{"compound": "HfMo₂Si₂", "space_group": "I4/mmm, tetragonal", "method": "LDA", "near-Fermi-level density of states (DOS, window half-width ≈ 0.2 eV) [states/eV per atom]": 0.960}
{"compound": "ordered Ta₀.₅Nb₀.₅VO₅", "space_group": "Pm, monoclinic", "system": "+2.4% biaxial strain in the (100) plane, other dimensions held", "method": "r²SCAN", "⟨d_NN⟩ [Å]": 1.783, "longest V–neighbour distance in the first coordination sphere [Å]": 2.149}
{"compound": "ScNi₅", "space_group": "P6/mmm, hexagonal", "method": "PBE", "magnetic moment per atom [μ_B/atom]": 0.25}
{"compound": "Ta₃SiC₄", "space_group": "P4̄3m, cubic", "method": "r²SCAN", "a-axis length [Å]": 4.724, "ρ_calc [g/cc]": 9.749, "⟨d_NN⟩ [Å]": 1.984, "shortest bond length from Ta to its first coordination sphere [Å]": 2.091, "longest Ta–neighbour distance in the first coordination sphere [Å]": 2.091}
{"compound": "HfN (hafnium nitride)", "space_group": "P6̄m2, hexagonal", "measured": "HfN (Fm-3m): volume = 11.53 Å³/atom (diffraction)", "method": "PET-MAD-S 1.6 (machine-learned potential)", "average volume per atom [Å^3/atom]": 11.8}
{"compound": "CsSnCl₃ (cesium tin chloride)", "space_group": "Pm3̄m, cubic", "system": "on the lattice of CsSnBr3", "method": "PBEsol", "⟨d_NN⟩ [Å]": 3.131, "⟨d⟩ from the Cl site to its 2 NNs [Å]": 2.892}
{"compound": "MoRuN2", "space_group": "P63/mmc", "method": "MACE-MPA-0 (machine-learned potential)", "E_form [eV per atom]": 0.08}
{"compound": "BaLaVO₄", "space_group": "I4mm, tetragonal", "method": "PBE+U", "E_form [eV per atom]": -3.18}